Simulation summary

formula	space group	system	experimental value	method	result
YMgNS	#166	-	-	DFT-LDA	hole eff. mass (directional harmonic avg.) 1.092 m_0
Sc2RhPt	#123	-	-	r2SCAN+rVV10	near-Fermi-level density of states (DOS, window half-width ≈ 0.2 eV) 0.476 states/eV per atom; mean magnitude of the group velocity on the Fermi surface 6.064 10⁵ m/s
BaIrGe	#129	under biaxial strain of +3% in the (001) plane, other dimensions fixed	-	DFT (PBEsol)	calculated band gap Eg 0.0 eV
NiSi2	#64	-	NiSi2 (Fm-3m): volume = 13.17 Å³/atom (diffraction)	DFT (PBEsol)	average volume per atom 13 A^3/atom